First-principles data

Crystal, Symmetry, Case, Functional, Remark, Result, experimental value
Al₂GaAs₂Sb, #44, (010) in-plane biaxial strain of +3.6%, DFT-LDA, -, strain energy 25.88 meV atom⁻¹; half-trace of the in-plane stress tensor (compression negative) 4.712 GPa, -
AgRe₃, #65, -, vdW-DF-cx, -, formation enthalpy 0.4 eV/atom, -
dolomite MgCaC₂O₆, #148, -, r²SCAN, -, lattice parameter a 4.817 Å; lattice parameter c 15.90 Å; calculated density 2.875 g cm⁻³; mean nearest-neighbour (NN) spacing 1.478 Å; shortest O nearest-neighbour distance 1.290 Å; maximum first-shell O–neighbour separation r_max 1.290 Å, "a = 4.808, c = 16.01 Å (dolomite, 299 K, X-ray diffraction), density = 2.8 g/cm³ (dolomite, average for mineral)"
Ca₄AsSe₂Cl, #139, -, GGA-PBEsol, -, formation enthalpy -1.9 eV/atom, -
Ti3HfC2N2, Cmmm, on the lattice of Ti3NbC2N2, r2SCAN-L, -, theoretical band gap E_g 0.0 eV, -
Sn3AuN, Pm-3m, -, r2SCAN+SOC, doubtful, DOS within ~0.2 eV of E_F 0.618 states/eV per atom, -
GaHgSe₂, #166, -, MS2, doubtful: it includes the strain energy of another functional's geometry, formation enthalpy -0.3 eV/atom, -
LaAlO3, Imma, on the lattice of YAlO3, r²SCAN, -, one-third of the trace of the high-frequency dielectric tensor 4.449; static refractive index n(0) averaged over directions 2.109, "unstrained LaAlO3 (R-3c): refractive index = 2 (single crystal, at 611 nm); unstrained LaAlO3 (perovskite, R-3c): electronic permittivity = 4.51 (single crystal, FTIR reflectivity with factorized TO-LO fit)"